AsI3 (R-3): calculated and measured properties

Volume. Calculations give 37.73 Å³/atom with r2SCAN+rVV10, 34.21 Å³/atom with LDA, 43.54 Å³/atom with r2SCANh, 38.48 Å³/atom with HSEsol, 36.2 Å³/atom with PBE+D3(BJ), 35.6 Å³/atom with MACE-MPA-0+D3(BJ) (machine-learned potential), 38.15 Å³/atom with PBE+D3, 36.38 Å³/atom with PET-OMat-S+D3(BJ) (machine-learned potential), 47.57 Å³/atom with HSE06, 48.38 Å³/atom with PBE0, 42.72 Å³/atom with r2SCAN, 39.66 Å³/atom with r2SCAN+D4, 38.57 Å³/atom with r2SCAN+D3(BJ) and 41.65 Å³/atom with MS2. In the lab it is 40.19 Å³/atom (diffraction) and 40.19 Å³/atom (diffraction).

Highest zone-center phonon (calculated without LO-TO splitting). Calculations give 198.6 cm⁻¹ with PBE+D3(BJ), 204.7 cm⁻¹ with LDA, 183.8 cm⁻¹ with SevenNet-0+D3(BJ) (machine-learned potential), 194.6 cm⁻¹ with rev-vdW-DF2, 203 cm⁻¹ with r2SCAN+rVV10 and 205.7 cm⁻¹ with r2SCAN+D3(BJ). Measurements give 216 cm⁻¹ (solid-state vibrational spectra).

Static dielectric constant. Calculations give 19.11 with PBE+D3(BJ). In the lab it is 5.4 (D0_5, trigonal, at 375 MHz) and 5.38 (291 K, at 375 MHz).